As measured, CeO2 (Fm-3m) has a volume of 13.19 Å³/atom (295 K, diffraction). ceria (CeO2) (Fm-3m) was studied in optB88-vdW, where its volume equals 13.6 A^3/atom.

In the lab, RbBa2P5O15 (Pc) shows a volume of 14.94 Å³/atom (173 K, diffraction). Within PBE0, RbBa2P5O15 (Pc) is found to have a volume of 15.4 A^3/atom.

HgCr2Se4 (Fd-3m) was studied in B3LYP, where its volume equals 23.8 A^3/atom.

Experiment gives CsSbS2 (P21/c) a volume of 32.64 Å³/atom (diffraction). Within rev-vdW-DF2, CsSbS<sub>2</sub> (#14) is found to have a volume of 32.2 A^3/atom.

Experiment gives B6O (R-3m) a volume of 7.34 Å³/atom (diffraction). α-B<sub>6</sub>O was studied in r2SCAN+rVV10, where its volume equals 7.3 A^3/atom.

As measured, Fe2MgO4 (P4122) has a volume of 9.98 Å³/atom (diffraction). Within PBE+D3, Fe<sub>2</sub>MgO<sub>4</sub> (#74) (remark: D3 may have made this false) is found to have a volume of 10.3 A^3/atom.

C14 YOs2 (P63/mmc) was studied in r2SCAN+rVV10, where its volume equals 17.7 A^3/atom.

In experiments on Ba3Tb2P4S16 (Pbcn), the volume is 24.74 Å³/atom (293 K, diffraction). Ba3Tb2P4S16 (Pbcn) was studied in rVV10, where its volume equals 25.2 A^3/atom.

Experimentally, CdSiO3 (P21/c) has a volume of 12.62 Å³/atom (293 K, diffraction). parawollastonite-type CdSiO<sub>3</sub> was studied in PET-OMATPES (a learned potential that was trained on r2SCAN), at its own relaxed structure and not DFT's, where its volume equals 12.8 A^3/atom.

In experiments on ZnBaP2O7 (P-1), the volume is 13.01 Å³/atom (diffraction). Within r2SCAN+D4, ZnBaP<sub>2</sub>O<sub>7</sub> (#2) is found to have a volume of 12.9 A^3/atom.

In experiments on K4Si23 (Pm-3n), the volume is 20.24 Å³/atom (diffraction). K<sub>4</sub>Si<sub>23</sub> clathrate was studied in HSE06 hybrid DFT, where its volume equals 20.1 A^3/atom.

Measurements on Sr2SnSe5 (P21212) find a volume of 26.99 Å³/atom (293 K, diffraction). Within vdW-DF3-opt2, Sr2SnSe5 (P21212) is found to have a volume of 26.7 A^3/atom.

Experiment gives CuCdSe2O6 (P21/c) a volume of 14.13 Å³/atom (293 K, diffraction). Within LAK, CuCdSe<sub>2</sub>O<sub>6</sub> (#14) is found to have a volume of 14.7 A^3/atom.

Experiment gives Y2O3 (Ia-3) a volume of 14.90 Å³/atom (295 K, diffraction). Within PBE0, cubic Y<sub>2</sub>O<sub>3</sub> (#206) is found to have a volume of 14.8 A^3/atom.

In experiments on CdSmCsSe3 (Cmcm), the volume is 31.66 Å³/atom (153 K, diffraction). Within DFT-LDA, CdSmCsSe<sub>3</sub> (#63) is found to have a volume of 29.8 A^3/atom.

Within B3LYP, Hf<sub>3</sub>Si<sub>2</sub> (#127) is found to have a volume of 18.5 A^3/atom.

As measured, SrClF (P4/nmm) has a volume of 19.74 Å³/atom (diffraction). Within HSE06+D3, PbFCl-type SrClF is found to have a volume of 19.2 A^3/atom.

Experiment gives ZnSb2O6 (P42/mnm) a volume of 11.19 Å³/atom (diffraction). Within DFT (PBEsol), ZnSb2O6 (P42/mnm) is found to have a volume of 11.4 A^3/atom.

When HgSe (F-43m) is measured, the volume is 28.07 Å³/atom (diffraction). zinc-blende HgSe was studied in r2SCAN meta-GGA, where its volume equals 29.5 A^3/atom.

When Ga2Y (P6/mmm) is measured, the volume is 21.05 Å³/atom (diffraction). Ga<sub>2</sub>Y (#191) was studied in B3LYP, where its volume equals 21.7 A^3/atom.

B33 PdZr was studied in optB88-vdW, where its volume equals 19.2 A^3/atom.

Measurements on Zn3P2 (P42/nmc) find a volume of 18.59 Å³/atom (diffraction). Within r2SCAN+rVV10, alpha-Zn<sub>3</sub>P<sub>2</sub> is found to have a volume of 18.1 A^3/atom.

Measurements on Ga3CuK2Se6 (C2/c) find a volume of 26.18 Å³/atom (293 K, diffraction). Ga<sub>3</sub>CuK<sub>2</sub>Se<sub>6</sub> (#15) was studied in BLYP, where its volume equals 29.1 A^3/atom.

Within rev-vdW-DF2, vacancy-ordered double perovskite SnCs<sub>2</sub>Br<sub>6</sub> is found to have a volume of 35.2 A^3/atom.